Computed values

Crystal	Symmetry	System	expt.	Theory	Remark	Result
Hf2NbAl	P4/mmm	-	-	r2SCAN	-	lattice constant a 4.427 Å; lattice constant c 3.932 Å
CaYSc2Se4	P2/m, #10	-	-	r2SCAN	-	lattice constant a 6.911 Å; lattice constant b 3.975 Å; lattice constant c 6.912 Å
InGa6P7	P1, #1	germanium substituting for gallium (site 2 of 3), on 1 of 12 sublattice sites	-	r2SCAN	-	lattice constant a 5.501 Å; lattice constant b 6.762 Å; lattice constant c 8.807 Å; mean distance from the doped site to its 4 nearest neighbours 2.395 Å; change in volume per atom 0.756 %
Ta4V3Rh	P4/mmm, #123	molybdenum substituting for tantalum, on 1 of 16 sublattice sites	-	r2SCAN	-	lattice constant a 4.435 Å; lattice constant c 6.309 Å; mean distance from the doped site to its 8 nearest neighbours 2.693 Å; change in volume per atom -0.490 %
CaNbRh	P4/nmm, #129	zirconium substituting for calcium, on 1 of 8 sublattice sites	-	r2SCAN	-	lattice constant a 3.211 Å; lattice constant c 12.25 Å; mean distance from the doped site to its 9 nearest neighbours 3.050 Å; change in volume per atom -2.031 %
η-Ti3Cu3O	-	aluminum substituting for copper (12-fold site), on 1 of 12 sublattice sites	-	r2SCAN	-	lattice constant a 11.18 Å; mean distance from the doped site to its 12 nearest neighbours 2.652 Å; change in volume per atom 0.695 %
Ba2RuFeO6	Fm-3m, #225	osmium substituting for iron, on 1 of 4 sublattice sites	-	PBEsol	not the ground state	lattice constant a 7.943 Å; mean distance from the doped site to its 6 nearest neighbours 1.962 Å; change in volume per atom 0.178 %
B-V2O5	C2/c	Se substituting for V, 1 in 8	-	HSE06	-	lattice constant a 11.78 Å; lattice constant b 4.678 Å; lattice constant c 5.506 Å; mean distance from the doped site to its 3 nearest neighbours 1.670 Å; change in volume per atom 3.309 %
K2NaTlI4	P2/m, #10	-	-	r2SCAN	-	lattice constant a 8.486 Å; lattice constant b 4.899 Å; lattice constant c 8.554 Å
Fe5B2Si	I4/mcm, #140	nickel substituting for iron (3-fold site), on 1 of 20 sublattice sites	-	r2SCAN	-	lattice constant a 5.539 Å; lattice constant c 10.24 Å; mean distance from the doped site to its 3 nearest neighbours 2.143 Å; change in volume per atom -0.279 %
Ge6S3SeTe2	P1	Bi substituting for Te (site 1 of 2), 1 in 4	-	PBEsol	-	lattice constant a 3.903 Å; lattice constant b 7.575 Å; lattice constant c 10.06 Å; mean distance from the doped site to its 6 nearest neighbours 2.961 Å; change in volume per atom 0.517 %
Y2Fe3Al	R-3m, #166	-	-	r2SCAN	-	lattice constant a 5.289 Å; lattice constant c 13.12 Å
Mg3Pt12Ag	P4/mmm, #123	indium substituting for magnesium (site 1 of 2), on 1 of 6 sublattice sites	-	r2SCAN	-	lattice constant a 3.960 Å; lattice constant c 15.73 Å; mean distance from the doped site to its 12 nearest neighbours 2.813 Å; change in volume per atom 0.861 %
LiBa2GaS4	P21/m, #11	bromine substituting for sulfur (site 1 of 3), on 1 of 16 sublattice sites	-	HSE06	-	lattice constant a 7.195 Å; lattice constant b 7.011 Å; lattice constant c 8.441 Å; mean distance from the doped site to its 2 nearest neighbours 2.766 Å; change in volume per atom 1.978 %
Hf5Rh4Zn	P4/mmm, #123	-	-	r2SCAN	-	lattice constant a 3.311 Å; lattice constant c 15.78 Å
Ga5Al3Te3Se5	P3m1, #156	bismuth substituting for selenium (site 5 of 5), on 1 of 15 sublattice sites	-	r²SCAN+D3(BJ)	-	lattice constant a 3.907 Å; lattice constant c 32.71 Å; mean distance from the doped site to its 3 nearest neighbours 2.678 Å; change in volume per atom 0.386 %
CdSbO2Cl	P21/m, #11	-	-	r2SCAN	-	lattice constant a 6.164 Å; lattice constant b 3.975 Å; lattice constant c 7.629 Å; density 5.519 g/cm³; mean distance to the nearest neighbour 2.184 Å; β of the conventional cell 103.8 °
Zr2WTiTe8	P-1, #2	scandium substituting for zirconium, on 1 of 6 sublattice sites	-	r²SCAN+rVV10	-	lattice constant a 6.616 Å; lattice constant b 7.624 Å; lattice constant c 7.736 Å; mean distance from the doped site to its 6 nearest neighbours 2.863 Å; change in volume per atom 0.261 %
MnCo4Ni8	C2/m	-	-	r2SCAN	-	lattice constant a 7.872 Å; lattice constant b 3.470 Å; lattice constant c 10.30 Å; density 8.995 g/cm³; mean distance to the nearest neighbour 2.449 Å; β of the conventional cell 94.09 °
Ta5Ti2C7	R-3m, #166	silicon substituting for carbon (site 1 of 4), 4.76% Si substitution	-	r2SCAN	-	lattice constant a 3.157 Å; lattice constant c 54.14 Å; mean distance from the doped site to its 6 nearest neighbours 2.427 Å; change in volume per atom 2.499 %
Pt3Pd13	Amm2	-	-	r2SCAN	-	lattice constant a 7.861 Å; lattice constant b 7.803 Å; lattice constant c 7.808 Å
Zn3SSeTe	Imm2, #44	chlorine substituting for selenium, on 1 of 5 sublattice sites	-	r2SCAN	-	lattice constant a 4.084 Å; lattice constant b 4.085 Å; lattice constant c 17.13 Å; mean distance from the doped site to its 4 nearest neighbours 2.626 Å; change in volume per atom 1.528 %
SrPbHf2O6	Amm2, #38	tin substituting for lead, on 1 of 4 sublattice sites	-	HSE06	-	lattice constant a 4.127 Å; lattice constant b 8.219 Å; lattice constant c 8.250 Å; mean distance from the doped site to its 4 nearest neighbours 2.286 Å; change in volume per atom -0.123 %
ordered Ge0.125Si0.875	R-3m, #166	-	-	r2SCAN	-	lattice constant a 4.906 Å; lattice constant c 24.82 Å
Cs2HfBrI5	I4mm, #107	chlorine substituting for bromine, on 1 of 4 sublattice sites	-	r2SCAN	-	lattice constant a 8.324 Å; lattice constant c 11.54 Å; mean distance from the doped site to its nearest neighbour 2.409 Å; change in volume per atom -0.134 %
Co2C	Pnnm, #58	-	a = 4.447, b = 4.371, c = 2.897 Å (X-ray powder diffraction, on the paper's own axes), density = 7.76 g/cm³	PBEsol	-	lattice constant a 4.296 Å; lattice constant b 4.317 Å; lattice constant c 2.843 Å; density 8.179 g/cm³; mean distance to the nearest neighbour 1.878 Å; shortest distance between two atoms 1.878 Å
ordered Sn0.1875Si0.8125	Cm, #8	-	-	PBEsol	-	lattice constant a 6.895 Å; lattice constant b 3.981 Å; lattice constant c 26.26 Å
Ga13Si2Al5B5As25	Cm, #8	intermediate pair	-	PBEsol	-	lattice constant a 12.76 Å; lattice constant b 19.39 Å; lattice constant c 9.496 Å; shortest distance between the two Si atoms 5.278 Å
TiAuZnGa	Pmmm, #47	magnesium substituting for zinc, on 1 of 8 sublattice sites	-	r2SCAN	-	lattice constant a 3.896 Å; lattice constant b 3.912 Å; lattice constant c 4.135 Å; mean distance from the doped site to its 12 nearest neighbours 2.845 Å; change in volume per atom 0.829 %
La3CrAlS7	P63, #173	selenium substituting for sulfur (site 1 of 3), on 1 of 14 sublattice sites	-	r2SCAN	-	lattice constant a 10.29 Å; lattice constant c 6.084 Å; mean distance from the doped site to its nearest neighbour 2.315 Å; change in volume per atom 1.279 %
VPd3	Pm-3m, #221	platinum substituting for palladium, on 1 of 24 sublattice sites	-	r2SCAN	-	lattice constant a 3.877 Å; mean distance from the doped site to its 12 nearest neighbours 2.741 Å; change in volume per atom 0.039 %
Ba2MgB2S6	C2/m, #12	-	-	HSE06	-	lattice constant a 11.43 Å; lattice constant b 6.418 Å; lattice constant c 7.711 Å; density 3.406 g/cm³; mean distance to the nearest neighbour 2.139 Å; β of the conventional cell 117.9 °